DFT results

[PW91+U] CrMoO6 [P4/mmm]: magnetization M = 0.00 μ_B/atom
[PBEsol] Hg3ZnSe2TeS [Pm], +2% biaxial strain in the (001) plane: lattice parameter a = 7.548 Å, cell length b = 4.361 Å, unit-cell edge length c = 7.344 Å, ρ_calc = 7.216 g cm⁻³, nearest-neighbor distance averaged over all atoms = 2.564 Å, shortest Te nearest-neighbour distance = 2.749 Å
[LDA] ZnSnO2 [P4mm] (remark: doubtful: the cell is unstable against strain in DFT): C11 = 104.0 GPa, C12 = 95.23 GPa, C13 = 9.27 GPa, C33 = 20.37 GPa, C44 = -7.71 GPa
[PBE] TiTaAl2 [P2/m]: lattice parameter a = 5.041 Å, cell length b = 2.855 Å, unit-cell edge length c = 5.095 Å, ρ_calc = 6.901 g cm⁻³, nearest-neighbor distance averaged over all atoms = 2.838 Å, cell angle beta (conventional cell) = 111.9 deg
[PBEsol] BaCa2F6 [P-3m1], P3m1-type order, 33% pairs of dissimilar atoms: energy measured from that of the P-3m1 ordering with an unlike-pair fraction of 33% = 0.152 meV per atom
[PBEsol] Ca4Bi2O [I4/mmm], +3% uniaxial strain along [001]: lattice parameter a = 4.671 Å, unit-cell edge length c = 16.85 Å, ρ_calc = 5.366 g cm⁻³, nearest-neighbor distance averaged over all atoms = 2.733 Å, shortest Bi nearest-neighbour distance = 3.296 Å, maximum first-shell bond length around bismuth = 3.328 Å [measured: unstrained Ca4Bi2O (I4/mmm): a = 4.719 Å]
[PBEsol] TiCo [P-6m2]: lattice parameter a = 2.821 Å, unit-cell edge length c = 3.757 Å, ρ_calc = 6.851 g cm⁻³, nearest-neighbor distance averaged over all atoms = 2.486 Å, shortest interatomic distance involving Co = 2.486 Å
[SevenNet-0 (machine-learned potential)] ordered Ga1.5Al0.5O3 [Cm], under uniaxial strain of -0.75% in the [001] direction: average volume per atom = 10.5 Å^3/atom